Simulation summary

[BEEF-vdW] Cr2B3 (Cmcm), uniaxial [010] strain of -0.5%: cell volume per atom = 7.8 Å3/atom; vs measured: unstrained Cr2B3 (Cmcm): volume = 8.10 Å³/atom (diffraction)
[MACE-MPA-0 (machine-learned potential)] BaGe4O9 (P321), ε_biax = +1.6% in the (11-20) plane: cell volume per atom = 14.1 Å3/atom; vs measured: unstrained BaGe4O9 (P3): volume = 13.17 Å³/atom (diffraction)